Simulation summary

Formula	Symmetry	Case	observed	Theory	Remark	Result
tetragonal Mg3Zn2In	P4/mmm, No. 123	-	-	OFR2	-	energy of formation -0.07 eV/atom
monoclinic Sr4MnPdO6	C2/m, No. 12	-	-	DFT (r2SCAN)	-	density of states within about 0.4 eV of the Fermi level 0.134 states/eV per atom; spin polarisation near the Fermi level -11.43 %; highest zone-centre vibration of the computed cell 607.4 cm⁻¹; largest spin moment on one atom 3.085 μB
GaS	Pnnm	-	GaS (P63/mmc): static permittivity 8.63 (average over crystal directions)	DFT-PBEsol	-	static permittivity 11.3
monoclinic Ba2SeS2	C2/m, No. 12	-	-	PET-OMat-S (machine-learned potential)	-	bulk modulus 38 GPa
monoclinic ZnCdSn3O8	Cm, No. 8	+1.5% uniaxial strain along [010]	-	DFT-PBEsol	-	volume 13.1 Å³/atom
rhombohedral ScIn2AlN4	R-3m, No. 166	-	-	PET-OMAD-S (machine-learned potential)	-	elastic constant C44 94.99 GPa; Poisson's ratio (Hill average) 0.270; longitudinal speed of sound in a polycrystal 7.185 km/s; transverse speed of sound in a polycrystal 4.034 km/s; elastic Debye temperature 598.5 K
tetragonal SrPbBr2Cl2	P-4m2, No. 115	-	-	DFT-PBEsol	-	energy of formation -1.75 eV/atom
orthorhombic Mo3Mn	Cmmm, No. 65	-	-	vdW-DF-cx	-	net moment 0.40 μB/atom
FrAgCu2Se2	C2/m	+2% biaxial strain in the (010) plane	-	DD-PBE0	-	theoretical band gap 3.04 eV
tetragonal Zr2WRh	P4/mmm, No. 123	-	-	DFT (r2SCAN)	-	phonon-limited resistivity at 300 K 20.2 μΩ cm
PdCuZnAl	P4mm	-	-	DFT-PBEsol	-	bulk modulus 149 GPa
rhombohedral MoHf2S6	R-3, No. 148	-	-	rVV10	-	bulk modulus 41 GPa
tetragonal CsKGa2Pb2	P4mm, No. 99	-	-	SevenNet-0 (machine-learned potential)	-	elastic constant C44 6.73 GPa; Poisson's ratio (Hill average) 0.329; longitudinal speed of sound in a polycrystal 2.172 km/s; transverse speed of sound in a polycrystal 1.097 km/s; elastic Debye temperature 110.3 K
trigonal TlGa4AlP6	P3m1, No. 156	-	-	r2SCAN+SOC	-	volume 21.3 Å³/atom
tetragonal CdTaN2	P4/mmm, No. 123	-	-	AM05+SOC	-	density of states within about 0.2 eV of the Fermi level 0.258 states/eV per atom; mean Fermi velocity 6.607 10⁵ m/s
trigonal Mg2HgZn3Se6	P3m1, No. 156	on the lattice of Mg2HgZn3S6	-	DFT (r2SCAN)	-	theoretical smallest direct gap 1.323 eV
tetragonal Ti3TaCN3	P4/mmm, No. 123	-	-	DFT-PBEsol	-	density of states within about 0.2 eV of the Fermi level 0.378 states/eV per atom; shear modulus (Hill average) 210.1 GPa; Young's modulus (Hill average) 514.5 GPa; elastic constant C11 700.5 GPa; elastic constant C12 118.0 GPa; elastic constant C13 118.2 GPa
orthorhombic Mg2GaPN4	Pmn21, No. 31	+1.6% biaxial strain in the (001) plane, other dimensions held	-	PET-OMat-S (machine-learned potential)	-	energy relative to the unstrained cell 6.462 meV/atom; mean in-plane stress, positive in tension 5.513 GPa
orthorhombic Mo2C	Pnnm, No. 58	-	-	MACE-MPA-0 (machine-learned potential)	-	volume 12.3 Å³/atom
trigonal Be3Zn5S7Se	P3m1, No. 156	-	-	PET-MAD-S 1.6 (machine-learned potential)	-	lowest optical phonon at the zone centre (negative if imaginary) 37.13 cm⁻¹; mean lattice thermal conductivity at 300 K 13.36 W/(m K); lattice thermal conductivity across the c axis at 300 K 15.53 W/(m K); lattice thermal conductivity along the c axis at 300 K 9.010 W/(m K); mean lattice thermal conductivity at 300 K with a single isotope of each element 14.04 W/(m K)
tetragonal La2PtAg	P4/mmm, No. 123	-	-	DFT-PBEsol	-	lowest optical phonon at the zone centre (negative if imaginary) 50.92 cm⁻¹
tetragonal Sr2MnO4	I4/mmm, No. 139	-1.2% biaxial strain in the (100) plane	-	DFT (r2SCAN)	not the ground state; without LO-TO splitting	top optical phonon 568 cm-1
TaP	I41md	-	-	hybrid DFT (HSE06)	-	energy of formation -1.11 eV/atom
orthorhombic BiMoN3	Cmcm, No. 63	-	-	DFT-PBEsol	-	lowest optical phonon at the zone centre (negative if imaginary) -45.01 cm⁻¹